crystal	space group	case	method	result	measured
Ba3In2Sn2	Pmma	-	r²SCAN	net spin moment 0.00 Bohr magnetons per atom	-
CsVBr3	P63/mmc	-	r2SCAN+rVV10	average volume per atom 30.6 Å³ per atom	volume = 31.36 Å³/atom (diffraction)
Li5Mg2B3N6	P3m1	-	r²SCAN	ΔHf -1.00 eV atom⁻¹	-
CdThBr6	P-31c	-	r2SCAN+D4	net spin moment 0.00 Bohr magnetons per atom	-
cubic perovskite CsYbF3	Pm-3m	-	r2SCAN+rVV10	average volume per atom 19.0 Å³ per atom	-
Zn3PI2Br	Pm	-	HSEsol	net spin moment 0.00 Bohr magnetons per atom	-
copper hydroxide fluoride	Pc	-	r2SCAN+rVV10	computed min. direct gap 1.35 eV	-
mercury(I) fluoride	I4/mmm	-	r²SCAN	ΔHf -1.36 eV atom⁻¹	formation enthalpy = -485 kJ/mol for Hg2F2 (298 K)
Co3Pd	P63/mmc	-	r²SCAN	average volume per atom 11.9 Å³ per atom	-
Cr8O21	P1	element: Li	the filling of voids (a learned potential's choice of filling)	inserted Li per f.u. 1	-
Zr2Pd3ZnIn2	R3m	-	r²SCAN	theoretical density 9.29 g cm⁻³; energy of cohesion 4.38 eV atom⁻¹; density of states at the Fermi level 0.44 per eV per atom	-
LiMnO2	C2/c	-	r2SCAN+U	site magnetic moment (max.) 3.31 μB; spontaneous magnetization 0.00 T; FM stabilisation energy against the most favourable competing order -25.1 meV per magnetic atom	LiMnO2 (Pmmn): ordered moment = 3.69 μB (for Mn, 11 K, neutron powder diffraction)
MgCoIO6	P312	compare: mixture	PBE against the same mixture	formation energy from competing phases (GGA-PBE) 5 meV per atom	-
Mn2IrIn	P4/mmm	-	r²SCAN	net spin moment 0.00 Bohr magnetons per atom	-
Ta2O3I4	R3	-	r²SCAN	net spin moment 0.00 Bohr magnetons per atom	-
sodium aluminum hydride	Cmcm	-	HSE06	computed min. direct gap 4.64 eV	-